First-principles data

Q: What does DFT-PBE give for HfPdSi (Pnma)?
A: The volume per atom is 16 Å3/atom.
As measured, it has a volume of 16.05 Å³/atom (diffraction).

Q: What does DFT-PBE give for a Hf_Ti center in a sheet of TiSe2 (titanium diselenide) (1 in every 12 substituted)?
A: The density of electronic states g(E) within roughly 0.4 eV on either side of the Fermi level is 0.256 states/eV per atom.